orthorhombic RuAl₆ in No. 63 / r2SCAN / V/N: 15 Å^3/atom
orthorhombic TiP₂ in No. 62 / r²SCAN+rVV10 / V/N: 14 Å^3/atom
orthorhombic Sc₅Rh₂Ga₅ in No. 71 / r2SCAN / V/N: 18 Å^3/atom
orthorhombic EuMn₂B₆ in No. 71 / r2SCAN / V/N: 9 Å^3/atom
tetragonal Ba₆Al₂O₉ in No. 87 / r2SCAN / V/N: 18 Å^3/atom
tetragonal ThSi₂ in No. 141 / r2SCAN / V/N: 21 Å^3/atom; vs experiment: volume 20.35 Å³/atom (diffraction)
α-CaAlF₅ in No. 15 / HSEsol / V/N: 13 Å^3/atom; vs experiment: volume 13.09 Å³/atom (diffraction)
1T-HfTe2 in P-3m1 / r²SCAN+rVV10 / V/N: 31 Å^3/atom
rhombohedral Rb₄SnCl₆ in No. 167 / r²SCAN+rVV10 / V/N: 32 Å^3/atom
orthorhombic ScHf₂Sn in No. 63 / r²SCAN+rVV10 / V/N: 23 Å^3/atom
tetragonal RuIn₂ in No. 123 / r2SCAN / V/N: 21 Å^3/atom
Sc17Ir6MoO36 in P1 / r2SCAN / V/N: 12 Å^3/atom
monoclinic PdH₆C₄O₄ in No. 11 / r²SCAN+rVV10 / V/N: 11 Å^3/atom; vs experiment: volume 11.56 Å³/atom (293 K, diffraction)
cubic Ca₇Ce₈CrRe₈H₄₈ in No. 216 / r2SCAN / V/N: 11 Å^3/atom
monoclinic ZnVO(PO₄) in No. 15 / r²SCAN+U / V/N: 11 Å^3/atom
orthorhombic AgCuIn₂Sn₂S₈ in No. 44 / r²SCAN+rVV10 / V/N: 21 Å^3/atom